Computed values

## Se3 Sr4 Te1 in P4/mmm
DFT-PBEsol results
hole effective mass (harmonic mean over directions): 0.366 m₀
polycrystalline shear modulus in the Voigt-Reuss-Hill approximation: 26.79 GPa
Young's modulus (Voigt–Reuss–Hill average): 66.31 GPa
elastic modulus C11: 75.71 GPa
elastic modulus C12: 36.90 GPa

## Be1 S2 Zn1 in I-42d
SevenNet-l3i5 (machine-learned potential) results
formation enthalpy: -0.93 eV/atom

## beta-PbO2 in P42/mnm
DFT (r2SCAN) results
remark: without LO-TO splitting
maximum zone-center phonon frequency (no LO-TO splitting): 640 cm-1
observed: highest zone-centre phonon = 653 cm⁻¹ (Raman)

## 1T-SnSe2
rVV10 results
minimum optical phonon frequency ω_min at the Γ point (imaginary modes negative): 118.2 cm-1
in-plane (⊥ c) lattice thermal conductivity at room temperature: 5.207 W m-1 K-1
observed: thermal conductivity = 6.9 W/(m K) (single crystal, in the basal plane, 300 K, laser flash)

## K1 Mg4 Sr1 in F-43m
DFT (LDA) results
remark: doubtful
DOS within ~0.2 eV of EF: 0.739 states/eV per atom

## Na2 O6 Te1 Ti1 in R3, (0001) biaxial strain, ε = -2.4%
MACE-MPA-0 (machine-learned potential) results
minimum optical phonon frequency ω_min at the Γ point (imaginary modes negative): 143.9 cm-1

## ZrS2 in R-3m, +1.5% biaxial strain in the (0001) plane
vdW-DF2 results
strain energy Es: 4.856 meV/atom
mean in-plane stress (negative in compression): 2.017 GPa

## Rh2 Ti1 Zn1 in Pmmm
optB86b-vdW results
average volume per atom: 14.0 A^3/atom

## Br1 F6 K1 in R-3, at the lattice parameters of KClF6
DFT-PBEsol results
minimum optical phonon frequency ω_min at the Γ point (imaginary modes negative): 55.08 cm-1
direction-averaged optical dielectric constant: 2.490
polarization-averaged long-wavelength refractive index: 1.578
optical birefringence (extraordinary minus ordinary): 0.041

## Mo1 Nb4 Ta1 in Cmmm, ε_[100] = +1%, uniaxial
DFT (r2SCAN) results
average volume per atom: 17.6 A^3/atom

## Cu1 Hf1 in P4/nmm, at the lattice parameters of HfPd
r2SCAN+rVV10 results
DOS within ~0.2 eV of EF: 0.534 states/eV per atom
mean Fermi speed: 4.460 10⁵ m/s

## Ge5 Sn1 in I-4m2
DFT-PBEsol results
remark: without LO-TO splitting
maximum zone-center phonon frequency (no LO-TO splitting): 265 cm-1

## Hf2MoRu in P4/mmm
DFT-PBEsol results
formation enthalpy: -0.37 eV/atom

## Hf3 S3 Se2 Te1 in R3
SCAN+rVV10 results
formation enthalpy: -1.54 eV/atom

## Fe1 Rh2 Zr3 in P4/mmm
PBEsol+SOC results
DOS within ~0.2 eV of EF: 0.878 states/eV per atom
highest spin moment of any atom: 1.011 Bohr magnetons
magnitude of the largest atomic orbital magnetic moment: 0.027 Bohr magnetons

## Au1 In1 S1 Se1 in I212121
DFT (r2SCAN) results
remark: doubtful: this method may have relaxed the cell to another structure than the given one
minimum optical phonon frequency ω_min at the Γ point (imaginary modes negative): 30.78 cm-1
direction-averaged optical dielectric constant: 8.053